Formula & Symmetry & System & measured & Functional & Remark & Computed electronic band gap [eV] \\
\hline
Ca$_{2}$TiSnPN$_{3}$ & Pm & - & - & HSE & - & 0.87 \\
Hf$_{2}$SnSSe$_{5}$ & Cm & - & - & HSE06+D3(BJ) & - & 0.69 \\
In$_{4}$GeS$_{3}$ & I4/mmm & - & - & MGGAC & - & 0.00 \\
Ga$_{7}$NP$_{3}$As$_{3}$ & R3m & under 4.5 GPa pressure & - & HSE & - & 0.00 \\
CoCuInSb & P2/m & -0.8% axial strain in the [010] direction & - & GGA-PBEsol & - & 0.00 \\
MgSc2Se4 & I-4 & - & MgSc2Se4 (Fd-3m): band gap 2.3 eV (powder, optical absorption) & LDA & - & 2.00 \\
Fe$_{4}$Ge & I4/m & parallel magnetic moments & - & r²SCAN & - & 0.00 \\
GeHf$_{4}$C$_{4}$Sn & I-4 & - & - & r²SCAN & - & 0.78 \\
AgAlO2 & Pna21 & +1.5% uniaxial strain along [010], other dimensions held & unstrained AgAlO2 (orthorhombic β, Pna21): band gap 2.95 eV & r²SCAN & - & 1.22 \\
Ba$_{4}$AsS$_{3}$ & Pm-3m & - & - & GGA-PBEsol & - & 0.00 \\
LiYbO$_{2}$ & R-3m & - & - & HSEsol & 4f levels left out & 6.21 \\
PbZrO$_{3}$ & R-3c & - & - & LDA & - & 2.65 \\
Na2MnSiSe4 & P-4 & +1% biaxial strain in the (100) plane & - & evGW0@r2SCAN & - & 3.34 \\
MgIn$_{2}$GeN$_{4}$ & Pmm2 & - & - & HSE & - & 0.73 \\
A15 Mo$_{3}$Pt & Pm-3n & under 5 GPa pressure & Mo3Pt (A15, Pm-3n) at ambient pressure: band gap 0 eV (a metal, no gap) & AM05 & - & 0.00 \\
Sb$_{3}$S$_{3}$O & P6$_{3}$/m & - & - & LDA & - & 0.00 \\
Ti$_{4}$Ge$_{3}$O & Cmmm & - & - & HSE & - & 0.00 \\
La2YSnSb & Pmc21 & - & - & GGA-PBEsol & - & 0.00 \\
Fe$_{3}$Mo & Pm-3n & lattice fixed to that of CrFe$_{3}$ & - & r²SCAN & doubtful & 0.00 \\
Ba$_{3}$SrFe$_{2}$Se$_{9}$ & P3m1 & under 3 GPa pressure & - & HSE & not the ground state & 0.00 \\
WNb & Cmmm & - & - & AM05 & - & 0.00 \\
VClBr3 & Pmn21 & at 0.5 GPa & - & rev-vdW-DF2 & - & 0.00 \\
In$_{5}$AlP$_{4}$Bi$_{2}$ & P3m1 & lattice fixed to that of In$_{5}$AlP$_{4}$Sb$_{2}$ & - & r²SCAN & - & 0.00 \\
Ni$_{4}$IrPdGe$_{2}$ & P-4m2 & - & - & HSE03 & - & 0.00 \\